[DFT-HSE06] spinel ZnIn2O4 in Fd-3m: computed smallest direct gap = 2.97 eV, computed electronic band gap Eg with SOC included = 2.95 eV
[r2SCAN+rVV10] film of SrSn2As2(0001) on indium monoselenide (0001) [P63/mmc]: minimum distance across the interface d_min = 3.81 angstrom, interfacial dipole energy = -0.502 eV
[r2SCAN+rVV10] Fm-3m PbTe(100) on I4/mmm CaO2(001): work of separation (WoS) = 0.409 J/m², minimum distance across the interface d_min = 3.22 angstrom, interfacial dipole energy = 0.123 eV
[HSE06 with spin–orbit coupling] AlAs0.25Sb0.75–gallium antimonide heterointerface, pseudomorphic on AlAs0.25Sb0.75(110): conduction-band edge of GaSb above that of AlAs0.25Sb0.75 = -0.147 eV, valence-band edge of AlAs0.25Sb0.75 above that of GaSb = -0.663 eV, computed Eg(AlAs0.25Sb0.75) = 1.48 eV, computed Eg(GaSb) = 0.668 eV
[r2SCAN+rVV10] film of tetragonal yttrium disilicide (001) on Hf3Te2(001): work of separation (WoS) = 0.395 J/m², minimum distance across the interface d_min = 3.06 angstrom, work function difference (YSi2 minus Hf3Te2) = 0.462 eV
[r2SCAN+rVV10] tetragonal yttrium fluorosulfide: work of adhesion to Ag(001) (r2SCAN+rVV10) = 0.77 J/m²
[r2SCAN+rVV10] film of boron suboxide (0001) on tungsten disulfide (0001): work of separation (WoS) = 0.411 J/m², minimum distance across the interface d_min = 2.40 angstrom, interfacial dipole energy = 0.0215 eV
[r2SCAN+rVV10] film of cobalt monosilicide (100) on cesium(100): work of separation (WoS) = 0.852 J/m², minimum distance across the interface d_min = 3.12 angstrom, work function difference (CoSi minus Cs) = 2.55 eV
[r2SCAN+rVV10] P21 HfZrO4(001) [ferroelectric hafnia (100)] on P-3m1 La2O2Se(0001): work of separation (WoS) = 1.69 J/m², minimum distance across the interface d_min = 2.12 angstrom, interfacial dipole energy = 1.59 eV
[r2SCAN+rVV10] film of magnesium selenide (100) on zirconium molybdate (001): work of separation (WoS) = 0.712 J/m², minimum distance across the interface d_min = 1.99 angstrom, interfacial dipole energy = -0.419 eV
[r2SCAN with HSE06 band edges] germanium(111)–strontium interface: n-type Schottky barrier height = 0.648 eV, p-type Schottky barrier height = 0.00486 eV
[HSE06 with spin–orbit coupling] cadmium telluride–CdS0.25Te0.75 heterointerface, pseudomorphic on CdTe(001): conduction-band edge of CdS0.25Te0.75 above that of CdTe = -0.265 eV, valence-band edge of CdTe above that of CdS0.25Te0.75 = 0.0585 eV, computed Eg(CdTe) = 1.27 eV, computed Eg(CdS0.25Te0.75) = 1.06 eV
[r2SCAN+rVV10 with HSE06 band edges] lanthanum oxysulfide (0001)/calcium selenide (100): valence-band edge of La2O2S above that of CaSe = -1.24 eV, conduction-band edge of La2O2S above that of CaSe = 0.00114 eV
[DFT-r2SCAN] B2 FeCo: bulk modulus B0 = 201 GPa [experiment: bulk modulus = 188 GPa (300 K)]
[DFT-r2SCAN] Ti6AlGe in P-6m2: W_adh with Ru(0001) (DFT, r²SCAN) = 5.03 J/m², wetting ratio Wad/2γ with Ru(0001) (r²SCAN) = 0.893
[r2SCAN+rVV10] film of titanium diboride (10-12) on CaPtO3(011): minimum distance across the interface d_min = 1.43 angstrom, interfacial dipole energy = -2.32 eV
[r2SCAN+rVV10] I4/mcm Mo2B(211) on P63/m LaBr3(10-11) (remark: this method failed a lab check: work of separation): work of separation (WoS) = 1.04 J/m²
[r2SCAN+rVV10] film of Cs2PtC2(10-10) on lithium bromide (110), coincidence cell 2: work of separation (WoS) = 0.179 J/m², minimum distance across the interface d_min = 3.64 angstrom, interfacial dipole energy = -0.283 eV
[r2SCAN+rVV10 with HSE06 band edges] molybdenum diselenide (0001)/silver selenate (001): valence-band edge of MoSe2 above that of Ag2SeO4 = 0.900 eV, conduction-band edge of MoSe2 above that of Ag2SeO4 = 0.267 eV
[r2SCAN+rVV10 with HSE06 band edges] La2Pd2O5(110)/yttrium scandate (110): valence-band edge of La2Pd2O5 above that of YScO3 = 1.37 eV, conduction-band edge of La2Pd2O5 above that of YScO3 = -2.07 eV
[r2SCAN+rVV10 with HSE06 band edges] indium arsenide (100)/hexagonal molybdenum ditelluride (0001), coincidence cell 2: valence-band edge of InAs above that of MoTe2 = 0.712 eV, conduction-band edge of InAs above that of MoTe2 = -0.206 eV
[r2SCAN+rVV10] Fd-3m C(111) on P63/mmc MoSe2(0001): minimum distance across the interface d_min = 2.21 angstrom
[r2SCAN+rVV10 with HSE06 band edges] Si3Ge(110) [diamond structure (100)]/Ba2OTe(001): valence-band edge of Si3Ge above that of Ba2OTe = 1.01 eV, conduction-band edge of Si3Ge above that of Ba2OTe = -0.579 eV
[r2SCAN+rVV10 with HSE06 band edges] Sr2ZnN2(001)/tin monoxide (001), coincidence cell 2: valence-band edge of Sr2ZnN2 above that of SnO = -0.0217 eV, conduction-band edge of Sr2ZnN2 above that of SnO = 1.36 eV
[r2SCAN+rVV10] P42/nmc ZrO2(100) on Fd-3m ZnAl2S4(110), fit 2: work of separation (WoS) = 0.876 J/m², minimum distance across the interface d_min = 1.71 angstrom, interfacial dipole energy = -1.63 eV
[r2SCAN+rVV10 with HSE06 band edges] platinum(110) contact on gallium arsenide (110) (remark: this method failed a lab check: a barrier's change between two metals on one substrate): n-type Schottky barrier height = 0.885 eV, p-type Schottky barrier height = 0.421 eV [experiment: Pt on GaAs: Schottky barrier for electrons = 0.9 eV (300 K, n-type, CE surface, I-V), Schottky barrier for holes = 0.48 eV (300 K, p-type)]
[r2SCAN+rVV10] film of magnesium tungstate (110) on indium fluoride (10-14): work of separation (WoS) = 2.15 J/m², minimum distance across the interface d_min = 1.88 angstrom, interfacial dipole energy = -1.17 eV
[r2SCAN with HSE06 band edges] In2AsP(001)–erbium arsenide interface (remark: this method failed a lab check: a barrier's change between two contacts on one III–V crystal; this method failed a lab check: a barrier's change between two nitrides or other such compounds on Si or Ge; 4f levels left out): n-type Schottky barrier height = 0.245 eV, p-type Schottky barrier height = 0.505 eV
[r2SCAN+rVV10] film of fcc cobalt(110) on rubidium hexachlorotellurate (110), coincidence cell 4 (remark: this method failed a lab check: work of separation): work of separation (WoS) = 1.65 J/m²
[DFT-r2SCAN] La3AlGe in Fmmm: magnetic moment = 0.00 μ_B/atom
[r2SCAN with HSE06 band edges] InGaP2(110)–platinum interface (remark: this method failed a lab check: a barrier's change between two contacts on one III–V crystal; this method failed a lab check: a barrier's change between two nitrides or other such compounds on Si or Ge): n-type Schottky barrier height = 0.992 eV, p-type Schottky barrier height = 0.742 eV
[r2SCAN+rVV10 with HSE06 band edges] HoHg(100) contact on K2PtS2(001) (remark: this method failed a lab check: a barrier's change between two metals on one substrate; 4f levels left out): n-type Schottky barrier height = 0.409 eV, p-type Schottky barrier height = 2.00 eV